First-principles data

At the PBEsol level, Ti2Pt2GeSi (space group R3m) (-1% biaxial strain in the (0001) plane) shows a lowest Γ-point phonon frequency excluding acoustic modes (imaginary reported as negative) of 60.62 cm-1.

At the PET-OMAD-S (machine-learned potential) level, Sr4SSe3 (space group P4/mmm) shows a Voigt–Reuss–Hill shear modulus of 28.53 GPa, a Young's modulus E in the Hill approximation of 71.23 GPa, a single-crystal elastic constant C11 of 83.05 GPa, a single-crystal elastic constant C12 of 41.59 GPa, a single-crystal elastic constant C13 of 16.71 GPa and a single-crystal elastic constant C33 of 108.2 GPa.

According to SCAN, CaGeO (space group P4/nmm) has a computed VBM–CBM gap of 0.00 eV.

According to r²SCAN, Co4Pd5 (space group I4/mmm) has a net magnetic moment μ of 1.06 μB/atom.

According to SCAN0, CsCuCl2 (space group R-3m) has a computed VBM–CBM gap of 5.64 eV.

According to PBEsol, SrPtBi2 (space group Cmmm) has a heat of formation of -0.57 eV/atom.

At the PBEsol level, CdGeAs2 (space group P-4m2) (remark: without LO-TO splitting) shows a highest optical phonon frequency at Γ of 263 cm-1. In experiments on CdGeAs2 (I-42d), the highest zone-centre phonon is 273.7 cm⁻¹ (room-temperature micro-Raman).

At the PET-OMat-S (machine-learned potential) level, Zr3Ga (space group P63/mmc) shows a heat of formation of -0.30 eV/atom.

At the MS2 level, WIr2 (space group Cmcm) (fixed WNi2 cell) shows a near-Fermi-level density of states (DOS, window half-width ≈ 0.2 eV) of 0.544 states/eV per atom.

According to r²SCAN, Ca2ZrMnO6 (space group Fm-3m) (fixed Sr2ZrMnO6 cell) has a net magnetic moment μ of 0.30 μB/atom.

At the PBEsol level, SrPt3Zn2 (space group P6/mmm) shows a bulk modulus B of 140 GPa.

According to PET-OMAD-S (machine-learned potential), Rb2MgZnSTe2 (space group Cm) (remark: without LO-TO splitting) has a highest optical phonon frequency at Γ of 387 cm-1.

At the PBEsol level, CaMgPd2Ga2 (space group P-3m1) shows a near-Fermi-level density of states (DOS, window half-width ≈ 0.2 eV) of 0.402 states/eV per atom, a Drude plasma energy ħω_p averaged over directions of 5.959 eV, a Drude plasma frequency for light polarized in the basal plane of 6.626 eV, a Drude plasma energy ħω_p along the c axis of 4.327 eV, a direction-averaged ρλ of 11.68 10⁻¹⁶ Ω m² and a basal-plane ρλ of 9.723 10⁻¹⁶ Ω m².

At the PBEsol level, Li3H3P2 (space group Pm) shows a mh* (harmonic average over directions) of 0.598 m₀.

According to HISS, LuScIn4S8 (space group C2/m) (-2% biaxial strain in the (010) plane) has a computed VBM–CBM gap of 0.00 eV.

At the PET-MAD-S 1.6+D3(BJ) (machine-learned potential) level, Ga2Al4P3As3 (space group P-4m2) shows a heat of formation of -0.59 eV/atom.